First-principles data

GaAlO3 (gallium aluminum oxide) (R3m), biaxial ε∥ = -1%, (0001) plane | PET-OMat-S+D3(BJ) (machine-learned potential) | volume: 10 Å³ per atom
fluorite-type cobalt disilicide, uniaxial [001] strain of -1% | RPBE | volume: 13 Å³ per atom [experimental value: unstrained CoSi2 (Fm-3m): volume = 12.87 Å³/atom (diffraction)]
antifluorite lithium selenide | DFT-PBEsol | volume: 18 Å³ per atom [experimental value: volume = 18.05 Å³/atom (diffraction)]
intermetallic CdZn (Fd-3m) | DFT-PBEsol | volume: 18 Å³ per atom
CuAu-ordered GaAlAs2 (P-4m2) | DFT (LDA) | volume: 22 Å³ per atom
ilmenite-type magnesium metagermanate (R-3) | PET-OMAD-S (machine-learned potential) | volume: 10 Å³ per atom [experimental value: volume = 9.67 Å³/atom (diffraction)]
InAl3As4 (indium aluminum arsenide) (R3m) | PET-OMAD-S (machine-learned potential) | volume: 24 Å³ per atom
Al (Fm-3m) | DFT (LDA) | volume: 16 Å³ per atom [experimental value: volume = 16.60 Å³/atom (diffraction)]
antifluorite lithium telluride | DFT-PBEsol | volume: 22 Å³ per atom [experimental value: volume = 22.93 Å³/atom (diffraction)]
L21 ZrCu2Al | DFT-PBEsol | volume: 15 Å³ per atom
TiTaCN (P3m1) | DFT-PBEsol | volume: 10 Å³ per atom
α-Zr (P63/mmc), at 4 GPa | DFT-PBEsol | volume: 22 Å³ per atom [experimental value: Zr (P63/mmc) at ambient pressure: volume = 23.28 Å³/atom (diffraction)]
beta-magnesium arsenide (P-3m1) | PET-OMAD-S (machine-learned potential) | volume: 21 Å³ per atom [experimental value: Mg3As2 (Pn-3m): volume = 22.70 Å³/atom (diffraction)]
In2AlAs2Sb (I-4m2) | DFT-r2SCAN | volume: 28 Å³ per atom
Re3Os (Pm-3n) | DFT-PBEsol | volume: 15 Å³ per atom
wurtzite AlSb (P63mc) | PET-OMat-S (machine-learned potential) | volume: 30 Å³ per atom [experimental value: AlSb (F-43m): volume = 28.86 Å³/atom (diffraction)]
WVN (P4/nmm) | DFT-PBE | volume: 11 Å³ per atom
stishovite (silica), 5 GPa | non-SCC DFTB (tight binding) | volume: 7 Å³ per atom [experimental value: SiO2 (P42/mnm) at ambient pressure: volume = 7.77 Å³/atom (diffraction)]
intermetallic HfCd3 (I4/mmm) | DFT-PBEsol | volume: 20 Å³ per atom
hcp technetium | DFT-PBEsol | volume: 14 Å³ per atom [experimental value: volume = 14.30 Å³/atom (diffraction)]
intermetallic TaRhCo2 (P4/mmm) | DFT-r2SCAN | volume: 13 Å³ per atom
HfPtSi (hafnium platinum silicide) (F-43m), biaxial ε∥ = +2.4%, (001) plane | PET-OMat-S (machine-learned potential) | volume: 19 Å³ per atom [experimental value: unstrained HfPtSi (Pnma): volume = 15.91 Å³/atom (diffraction)]
zinc-blende GaAs (F-43m) | SevenNet-0 (machine-learned potential) | volume: 24 Å³ per atom [experimental value: volume = 22.59 Å³/atom (diffraction)]
B2 MgY | DFT-PBEsol | volume: 27 Å³ per atom [experimental value: volume = 27.65 Å³/atom (diffraction)]
Ti2CGe MAX phase (P6_3/mmc), uniaxial [0001] strain of +1.5% | DFT-r2SCAN | volume: 13 Å³ per atom
KTiS2 (potassium titanium sulfide) (P-3m1) | DFT-PBEsol | volume: 20 Å³ per atom
cuprite cuprous oxide, biaxial ε∥ = -0.5%, (001) plane | PET-OMAD-S (machine-learned potential) | volume: 13 Å³ per atom [experimental value: unstrained Cu2O (Pn-3m): volume = 12.96 Å³/atom (diffraction)]
ZrRuSi (zirconium ruthenium silicide) (F-43m) | DFT-PBEsol | volume: 18 Å³ per atom [experimental value: ZrRuSi (P-62m): volume = 15.78 Å³/atom (diffraction)]
wurtzite zinc sulfide (P6_3mc), biaxial ε∥ = +0.75%, (0001) plane | DFT-PBE | volume: 20 Å³ per atom [experimental value: unstrained ZnS (P63mc): volume = 19.81 Å³/atom (diffraction)]
Sc4Ni3PdSb4 (scandium nickel palladium antimonide) (P-43m) | PET-OMAD-S (machine-learned potential) | volume: 19 Å³ per atom
perovskite potassium tantalate, biaxial ε∥ = -0.75%, (001) plane | rev-vdW-DF2 | volume: 13 Å³ per atom [experimental value: unstrained KTaO3 (Pm-3m): volume = 12.69 Å³/atom (298 K, diffraction)]
CaAl2Si2-type BaCd2As2 (P-3m1) | DFT (LDA) | volume: 26 Å³ per atom